DFT results

RbLiCl₂ (space group No. 63), neutral Cl antisite on the Li site (Cl_{Li}), supercell size: 48 atoms / r2SCAN meta-GGA / theoretical largest gap near EF: 3.265 eV / theoretical HOMO-LUMO gap: 2.179 eV
H₂MnP₂O₇ (space group No. 15), Ge replacing P (Ge_{P}), 1-in-8 replacement / r2SCAN+rVV10 / theoretical largest gap near EF: 2.164 eV / theoretical HOMO-LUMO gap: 0.146 eV
In₅GaSe₄S₂ (space group No. 156), neutral In-site vacancy (V_{In}) (site 3 of 5), supercell size: 36 atoms / HSE06+D3(BJ) / theoretical largest gap near EF: 0.370 eV / theoretical HOMO-LUMO gap: 0.000 eV
Ag₃PS₄ (space group No. 31), Se replacing S (Se_{S}) (site 2 of 3), 1-in-16 replacement / DFT (PBEsol) / theoretical largest gap near EF: 0.983 eV / theoretical HOMO-LUMO gap: 0.983 eV [experiment: undoped Ag3PS4 (Pmn21): optical gap 2.43 eV (at room temperature, by diffuse reflectance)]
Mg₂IrInO₆ (space group No. 146) / r2SCAN+rVV10 (remark: not the ground state) / theoretical largest gap near EF: 1.930 eV / theoretical HOMO-LUMO gap: 0.000 eV
Ag₂In₂GeO₆ (space group No. 12), neutral O-site vacancy (V_{O}) (4-fold site), supercell size: 33 atoms / DSH / theoretical largest gap near EF: 2.850 eV / theoretical HOMO-LUMO gap: 2.850 eV
triclinic CuWO₄ (space group No. 2) / HSE06 hybrid DFT (remark: not the ground state; doubtful) / theoretical largest gap near EF: 2.861 eV [experiment: band gap 2.3 eV (triclinic, wolframite-related, 300 K, optical absorption)]
cubic BaZrO3 (space group Pm-3m), Mg substituting for Ba, 1 in 8 / r2SCAN50 / theoretical largest gap near EF: 8.339 eV / theoretical HOMO-LUMO gap: 8.339 eV [experiment: undoped BaZrO3 (Pm-3m): band gap 4.97 eV (powder, 295 K, diffuse reflectance)]